DFT results

HSE06 with independent particles, at long wavelengths run on Zn2CdS3 [Cc], wavelength: 400 finished: long-wave refractive index by independent particles on HSE06's bands = 2.23, long-wave birefringence by independent particles on HSE06's bands = 0.011
HSE06, as a correction to r²SCAN+rVV10 run on RuSeS [P213], (100) face finished: ionisation energy by HSE06 = 5.92 eV, electron affinity by HSE06 at the most stable face = 4.34 eV
hybrid DFT (HSE06) run on Al3Zr3C5 [P63/mmc] finished: calculated band gap = 0.00 eV [observed: band gap = 0 eV (metallic, no gap)]
DFT (r2SCAN) run on TaCo4Al3 [I4/mmm] finished: density = 8.47 g/cm³, energy above competing phases = 26 meV/atom, cohesive energy = 5.20 eV/atom, states at Fermi level = 0.25 per eV per atom
DFT (r2SCAN) run on CdPd2Y5 [I4/mcm] (remark: the magnetic order is undecided) finished: net moment = 0.09 μB per atom
DFT (r2SCAN) run on Sr2BiVO6 [Cmc21] finished: volume = 16.5 Å³ per atom
RPA, on RPBE's structures run on ZrMoAl [Amm2], (100) surface finished: adsorption energy of CO in the RPA = -2.00 eV
DFT (r2SCAN) run on SnRuCe [C2/m] finished: net moment = 0.00 μB per atom [observed: saturation moment per atom = 0.2367 μB (monoclinic CeCoAl-type 3c superstructure, single crystal, along c, 1.8 K, vibrating sample magnetometry)]
DD-RSH-CAM with spin-orbit coupling run on GeI4 [P21/c] finished: calculated band gap = 3.28 eV
a hydrogen-like model (on r²SCAN's band mass) run on B3 BeTe, phosphorus on the tellurium site (remark: a hydrogen-like estimate) finished: defect's acceptor level, above the valence-band top = 0.13 eV, defect's deepest level, from the nearer band edge = 0.13 eV
r²SCAN, against HSE06's band edges run on YLa3O6 [R-3], interstitial copper finished: defect's donor level, below the conduction-band bottom = 1.09 eV, defect's acceptor level, above the valence-band top = 4.29 eV, defect's deepest level, from the nearer band edge = 1.27 eV
DFT (r2SCAN) run on Mo2DyCsO8 [P2/c] finished: volume = 16.1 Å³ per atom